Calculated properties

Within r²SCAN+U, Li4Fe2Zr2O9 (space group Cmmm) is found to have a formation energy per atom of -2.64 eV atom⁻¹.

monoclinic V2MoCl6 (space group C2/c, monoclinic) was studied in r²SCAN+U+rVV10, where its formation energy per atom equals -1.35 eV atom⁻¹.

tetragonal Sr7Cr2O11 (space group I4/mmm, tetragonal) was studied in r²SCAN+U, where its formation energy per atom equals -2.85 eV atom⁻¹.

Within r²SCAN+U, orthorhombic RbMnFeF6 (space group Imma, orthorhombic) is found to have a formation energy per atom of -2.87 eV atom⁻¹.

Within HSE06, triclinic ordered Na0.5Li1.5SO4 (space group P1, triclinic) is found to have a formation energy per atom of -1.92 eV atom⁻¹.

Within r²SCAN+U, triclinic CoThI5F (space group P1, triclinic) is found to have a formation energy per atom of -1.39 eV atom⁻¹.

Within r²SCAN+U, triclinic Li2Fe2(SO4)2F3 (space group P1, triclinic) is found to have a formation energy per atom of -2.06 eV atom⁻¹.

Within r²SCAN+U, cubic Cs2CrF6 (space group Fm-3m, cubic) is found to have a formation energy per atom of -2.99 eV atom⁻¹.

cubic MnNiRuGa (space group F-43m, cubic) was studied in r²SCAN+rVV10, where its formation energy per atom equals -0.35 eV atom⁻¹.

Within r²SCAN, AlCrF6 (space group Imma) is found to have a formation energy per atom of -3.46 eV atom⁻¹.

orthorhombic Na2AuAs (space group Cmcm, orthorhombic) was studied in r²SCAN, where its formation energy per atom equals -0.59 eV atom⁻¹.

tetragonal Mn2VO6 (space group P4_2/mnm, tetragonal) was studied in r²SCAN+U, where its formation energy per atom equals -2.07 eV atom⁻¹.

CaEuO2 (space group R-3m) was studied in PBE, where its formation energy per atom equals -2.84 eV atom⁻¹.

Within r²SCAN, orthorhombic CdNiCrO4 (space group Imma, orthorhombic) is found to have a formation energy per atom of -1.63 eV atom⁻¹.

orthorhombic DyNiGe (space group Pnma, orthorhombic) was studied in PBE, where its formation energy per atom equals -0.80 eV atom⁻¹.

tetragonal titanium disilicide (space group I4/mmm, tetragonal) was studied in r²SCAN, where its formation energy per atom equals -0.36 eV atom⁻¹. Measurements on TiSi2 (Fddd) find a formation enthalpy of -0.591 eV/atom (solute-solvent drop calorimetry).

Within r²SCAN, orthorhombic Ni3Sn2 is found to have a formation energy per atom of -0.21 eV atom⁻¹. Experimentally, Ni3Sn2 (γ) has a formation enthalpy of -192.3 kJ/mol.

Within r²SCAN+rVV10, trigonal Pa2ZrO5S2 (space group P3m1, trigonal) is found to have a formation energy per atom of -3.23 eV atom⁻¹.

tetragonal KBaAs (space group P4/nmm, tetragonal) was studied in PBE, where its formation energy per atom equals -0.72 eV atom⁻¹.

ZnGaP2N5 (space group Cc) was studied in r²SCAN, where its formation energy per atom equals -0.55 eV atom⁻¹.

monoclinic PbLuO2Cl (space group P2_1/m, monoclinic) was studied in r²SCAN, where its formation energy per atom equals -2.56 eV atom⁻¹.

orthorhombic Ba2La2Cu2HgSiO10 (space group Fmm2, orthorhombic) was studied in r²SCAN, where its formation energy per atom equals -2.39 eV atom⁻¹.

monoclinic Cs5Ag2F8 (space group C2/m, monoclinic) was studied in PBE, where its formation energy per atom equals -2.12 eV atom⁻¹.

monoclinic lutetium chloride (space group C2/m, monoclinic) was studied in r²SCAN, where its formation energy per atom equals -2.57 eV atom⁻¹. Experimentally, it has a formation enthalpy of -226 kcal/mol, or -2.45 eV/atom (298 K, critical evaluation of experiments).

monoclinic ordered Cd0.25Zn0.75Te (space group Cm, monoclinic) was studied in HSE06, where its formation energy per atom equals -0.60 eV atom⁻¹.

tetragonal BeIn2S4 (space group I-4, tetragonal) was studied in r²SCAN, where its formation energy per atom equals -0.86 eV atom⁻¹.

Within r²SCAN, rhombohedral Ag2RuNbO6 (space group R-3, rhombohedral) is found to have a formation energy per atom of -1.44 eV atom⁻¹.

Within r²SCAN, rhombohedral LaWO3 (space group R-3c, rhombohedral) is found to have a formation energy per atom of -2.58 eV atom⁻¹.

Within PBE, SmTaON2 (space group Pnma) is found to have a formation energy per atom of -1.88 eV atom⁻¹.

tetragonal ordered Ba0.5Sr0.5Ag2Se2 (space group P4/mmm, tetragonal) was studied in HSEsol, where its formation energy per atom equals -0.99 eV atom⁻¹.

Within r²SCAN+rVV10, Rb2CuTaSe4 (space group C2) is found to have a formation energy per atom of -1.11 eV atom⁻¹.

Within r²SCAN+rVV10, monoclinic cesium chromium tribromide (space group P2_1/c, monoclinic) is found to have a formation energy per atom of -1.44 eV atom⁻¹.